| Formula | Symmetry | Theory | Atomic volume [Å³/atom] | measured |
|---|---|---|---|---|
| SnCu3Li7Na4Te9 | C222_1 | HSEsol | 24.3 | - |
| Sr3Mo2Al3 | Cmcm | DFT-r2SCAN | 29.6 | - |
| MgY2O4 | Pnma | DFT-r2SCAN | 14.1 | - |
| HfMnZn2 | P63/mmc | DFT-r2SCAN | 15.8 | - |
| Hf2SrO5 | Immm | DFT-r2SCAN | 13.1 | - |
| Ru2MgO5 | Cmcm | DFT-r2SCAN | 11.9 | - |
| Ru3TiO6 | P2_1/c | r²SCAN+U | 10.8 | - |
| Mo3IrTe5 | P31m | r²SCAN+rVV10 | 27.1 | - |
| AuRuO2 | R-3m | DFT-r2SCAN | 12.4 | - |
| AlF3 | I4132 | DFT-r2SCAN | 15.5 | AlF3 (R-3c): volume = 10.92 Å³/atom (diffraction) |
| Ga3CuP2S2 | P-4m2 | r²SCAN+rVV10 | 19.2 | - |
| CrInZn2S5 | Cm | r²SCAN+rVV10 | 19.7 | - |